Computed values

At the PBEsol level, ScIn4AlN6 (Cm) (+2% uniaxial strain along [100]) shows a computed minimum vertical band gap of 0.683 eV.

At the PBE0 level, LuO4Ta (P-4m2, tetragonal) shows a computed minimum vertical band gap of 5.226 eV.

Measurements on BP (F-43m) find a smallest direct gap of 4.25 eV (film, photo- and electroreflectance). According to PBE0, wurtzite BP (P63mc, hexagonal) (+0.5% biaxial strain in the (0001) plane) has a computed minimum vertical band gap of 4.353 eV.

According to r2SCAN, CuPt-ordered GaAlAs2 (R3m) (-1% biaxial strain in the (0001) plane) has a computed minimum vertical band gap of 1.256 eV.

According to HSE03, a two-dimensional crystal of SbScSeTe2 has a computed minimum vertical band gap of 1.243 eV.

According to rSCAN, C2KLaO6 (Cm, monoclinic) (+3% biaxial strain in the (001) plane) has a computed minimum vertical band gap of 4.669 eV.

At the revPBE level, ordered Mg0.5Cd0.25Zn0.25O (C2/m, monoclinic) shows a computed minimum vertical band gap of 2.358 eV.

According to HSE06, GeO6Sc2Zn (P-6m2, hexagonal) has a computed minimum vertical band gap of 1.448 eV.

According to PBEsol, Si2GeN4 (P21/m) (+2.4% biaxial strain in the (100) plane, other dimensions held) has a computed minimum vertical band gap of 3.260 eV.

At the r2SCAN+rVV10 level, ordered Zn0.5Cd0.5Ge0.5Si0.5O3 (R3, rhombohedral) shows a computed minimum vertical band gap of 3.336 eV.

At the PBE level, CO4Sn (I-4, tetragonal) (+2.4% biaxial strain in the (001) plane) shows a computed minimum vertical band gap of 3.163 eV.

When unstrained O6V2Zn (C2/m) is measured, the smallest direct gap is 2.6 eV (powder, diffuse reflectance). According to r2SCAN, brannerite-type O6V2Zn (C2/m, monoclinic) (-1.2% uniaxial strain along [010]) has a computed minimum vertical band gap of 2.549 eV.